With HSE06@PBE, we obtain for monoclinic AlGa₃N₄ [Cm, monoclinic] a theoretical minimum vertical band gap of 3.490 eV. When AlGa3N4 (alloy, P63mc) is measured, the band gap is 3.95 eV (film, 106 nm, 300 K, spectroscopic ellipsometry).